Q: What does r²SCAN give for TiPdNi4 (space group F-43m) (-1.2% uniaxial strain along [001])?
A: The average DOS within approximately ±0.2 eV of the Fermi level is 0.954 states/eV per atom, the energy difference ΔE with respect to the unstrained lattice is 1.398 meV/atom and the uniaxial stress σ (positive in tension) is -2.984 GPa.

Q: What does AM05 give for In2Au4SbP (space group #139)?
A: The formation energy from the elements is 0.1 eV per atom.

Task: estimate the r²SCAN result for Pt2NiAgCu8 (space group #10).
Answer: average DOS within approximately ±0.4 eV of the Fermi level 0.512 states/eV per atom

Task: estimate the PET-MAD-S 1.6 (machine-learned potential) result for K2N2F (space group #12).
Answer: lowest Γ-point phonon frequency excluding acoustic modes (imaginary reported as negative) 115.2 1/cm

Task: estimate the r²SCAN result for Mn6Al2BC (space group #166).
Answer: cell volume per atom 13 A^3/atom

Task: estimate the GFN1-xTB (tight binding) result for Cu5FCl4 (space group I4/mmm) (remark: without LO-TO splitting).
Answer: highest phonon wavenumber at q = 0 (without LO–TO splitting) 286 1/cm

Task: estimate the PET-OMat-S (machine-learned potential) result for Cr2CN (space group #51).
Answer: cell volume per atom 8 A^3/atom

Q: What does AM05 give for MgZn3STe3 (space group Amm2) (+2% uniaxial strain along [100])?
A: The calculated bandgap energy is 0.5 eV.

Task: estimate the rev-vdW-DF2 result for C18H12P4 (space group #2) (remark: doubtful).
Answer: electron effective mass m* 1.53 m0

Q: What does GGA-PBEsol give for manganese aluminum boride MAB phase (ε_[001] = -1%, uniaxial)?
A: The net spin moment is 0.1 Bohr magnetons per atom.

Task: estimate the SevenNet-0 (machine-learned potential) result for HfTiMo2Si8 (space group P2) (remark: without LO-TO splitting).
Answer: highest phonon wavenumber at q = 0 (without LO–TO splitting) 340 1/cm

Task: estimate the PBEsol+SOC result for CePt2Zn3 (space group #191).
Answer: average DOS within approximately ±0.2 eV of the Fermi level 1.457 states/eV per atom, largest single-site spin moment (m_max) 0.238 Bohr magnetons and max. abs. orbital moment on a single atom 0.121 Bohr magnetons

Q: What does RPA@PBEsol give for InTi2C (space group #166) (remark: doubtful: it includes the strain energy of another functional's geometry)?
A: The formation energy from the elements is -0.7 eV per atom.

Q: What does r²SCAN give for KLaSn2O6 (space group #121) (-1% equibiaxial strain in (001))?
A: The ε_⊥ (normal to the (001) plane) is 0.755 %.

Task: estimate the rVV10 result for C2H4N2S2 (space group P21/c) (remark: without LO-TO splitting).
Answer: highest phonon wavenumber at q = 0 (without LO–TO splitting) 3108 1/cm

Task: estimate the MACE-MPA-0 (machine-learned potential) result for Rh2GeAs (space group #26).
Answer: formation energy from the elements -0.5 eV per atom

Task: estimate the GGA-PBEsol result for calcium fluorosilicate (space group #148).
Answer: formation energy from the elements -3.5 eV per atom
In experiments on CaSiF6 (tetragonal), the formation enthalpy is -2824 kJ/mol (298.15 K).

Q: What does MACE-MPA-0 (machine-learned potential) give for Ga3Al3N4Sb2 (space group P3m1)?
A: The B_0 is 70 GPa.

Task: estimate the GFN1-xTB (tight binding) result for C (space group Fd-3m).
Answer: G_H 508.3 GPa, Young's modulus (Voigt–Reuss–Hill average) 1156 GPa, c11 1068 GPa, c12 261.2 GPa, c44 593.3 GPa and polycrystalline Poisson's ratio ν (Hill average) 0.137
Experimentally, it has a shear modulus of 532.23 GPa (cubic, 298 K, quasi-isotropic), a Young's modulus of 1200 GPa (diamond, 298 K), a C11 of 1076 GPa (diamond, 300 K), a C12 of 125 GPa (diamond, 300 K), a C44 of 578 GPa (single crystal, 300 K) and a Poisson's ratio of 0.069 (diamond, CVD diamond).

Task: estimate the r²SCAN result for Cs2SnF6 (space group Fm-3m).
Answer: cell volume per atom 21 A^3/atom

Task: estimate the r²SCAN result for RbIrS2 (space group P-3m1).
Answer: harmonic average of the effective mass of holes over crystal directions 0.951 m0, G_H 42.60 GPa, Young's modulus (Voigt–Reuss–Hill average) 108.0 GPa, c11 160.4 GPa and c12 54.89 GPa

Task: estimate the HSEsol result for Sr2Pt3LiAs4 (space group #115) (lattice fixed to that of Sr2Pt3LiSb4) (remark: doubtful).
Answer: average DOS within approximately ±0.2 eV of the Fermi level 0.254 states/eV per atom

Task: estimate the r²SCAN result for a sheet of WMoO6 (+0.8% biaxial strain in its plane) (remark: doubtful).
Answer: ionization potential 8.6 eV

Q: What does PBEsol+DMFT give for TiAlO3 (space group #62) (+1.5% equibiaxial strain in (001))?
A: The calculated bandgap energy is 0.8 eV.